HISS gives Pb2SnSSe2 (P-3m1) (remark: doubtful) an electron effective mass of 0.14 electron masses.

r2SCAN predicts that baddeleyite-type O2Ti (+3% (001) biaxial strain, out-of-plane dimension fixed) has an energy relative to the unstrained cell of 23.35 meV/atom and a mean in-plane stress, positive in tension of 10.96 GPa.

HSE06 predicts that N2RuTa (No. 51) has a density of states within about 0.2 eV of the Fermi level of 0.248 states/eV per atom.

B3LYP gives Al2AsGaSb2 (No. 156) a calculated band gap of 0.75 eV.

When unstrained B3V2 (Cmcm) is measured, the volume is 8.41 Å³/atom (diffraction). SOGGA predicts that B3V2 (No. 63) (+3% uniaxial strain parallel to [100]) has a volume of 8.3 Å³ per atom.

r2SCAN gives Al3Mo4Pt (No. 42) a density of 8.993 g/cm³, a mean distance to the nearest neighbour of 2.604 Å, a lattice constant a of 5.405 Å, a lattice constant b of 9.032 Å, a lattice constant c of 9.983 Å and a mean distance from the Al site to its 12 nearest neighbours of 2.791 Å.

r2SCAN gives GeO2SiSr6 (No. 44) a lowest optical phonon at the zone centre (negative if imaginary) of 11.33 cm⁻¹.

As measured, Pt3Co (Pm-3m) has a saturation moment per atom of 0.61 μB. OFR2 predicts that Pt3Co (Pm-3m) has a magnetic moment of 0.71 μB per atom.

PET-OMAD-S (machine-learned potential) predicts that AuI2Rb3 (No. 71) (remark: without LO-TO splitting) has a highest zone-center phonon of 82 cm⁻¹.

HSE06 predicts that Cd2Mg2S3Se (No. 38) has an electron effective mass of 0.21 electron masses.

GAM predicts that Ge2HfSi6Ti2Zr (No. 5) has a volume of 14.3 Å³ per atom.

r2SCAN predicts that HfTi2NbN4 (Pmm2) has a volume of 10.4 Å³ per atom.

optB86b-vdW gives Cu4RhZn (No. 216) (at the lattice parameters of RhAuCu4) a density of states within about 0.2 eV of the Fermi level of 0.490 states/eV per atom.

r2SCAN gives AsCsK2O4 (No. 121) (at a pressure of 5 GPa) a lowest optical phonon at the zone centre (negative if imaginary) of 53.35 cm⁻¹, a mean electronic relative permittivity of 2.676, a long-wavelength refractive index (mean over directions) of 1.636 and a birefringence (extraordinary less ordinary index) of -0.002.

HSEsol predicts that HfPt2 (No. 139) has a calculated band gap of 0.00 eV.

PET-OMat-S (machine-learned potential) gives Al3Cu2PdSc2Zr (No. 38) a volume of 17.2 Å³ per atom.

HSE06 predicts that LiNaO2Zn (No. 156) has a calculated band gap of 3.45 eV.

HSE06 predicts that ScZrW4 (F-43m) has a density of states within about 0.2 eV of the Fermi level of 0.584 states/eV per atom.

Measurements on Li2O (Fm-3m) find a density of 2013 kg/m³ (298 K). HSE06 predicts that anticotunnite Li2O has a lattice constant a of 5.046 Å, a lattice constant b of 3.085 Å, a lattice constant c of 5.814 Å, a density of 2.193 g/cm³, a mean distance to the nearest neighbour of 1.938 Å and a shortest distance from O to its first shell of neighbours of 1.938 Å.

HSE06 predicts that Au4Mo3Ru4Ta (No. 44) has a density of states within about 0.4 eV of the Fermi level of 0.459 states/eV per atom.

r2SCAN predicts that LaNbO6SrZn (No. 1) (remark: doubtful) has a lowest optical phonon at the zone centre (negative if imaginary) of 34.96 cm⁻¹, a mean electronic relative permittivity of 4.690 and a long-wavelength refractive index (mean over directions) of 2.166.

OFR2 gives AlLiRh2 (No. 225) (at the lattice parameters of MnRh2Al) a density of states within about 0.2 eV of the Fermi level of 0.713 states/eV per atom and a mean Fermi velocity of 5.370 10⁵ m/s.

PBEsol+DMFT gives CsF6Rb2Rh (No. 148) a largest lasting moment of a d shell in the paramagnet of 0.000 μB and a largest instantaneous moment of a d shell of 0.793 μB.

r2SCAN+D3(BJ) gives Ga5N3O3 (No. 25) (remark: doubtful) a hole mass (harmonic mean over directions) of 2.512 m_e.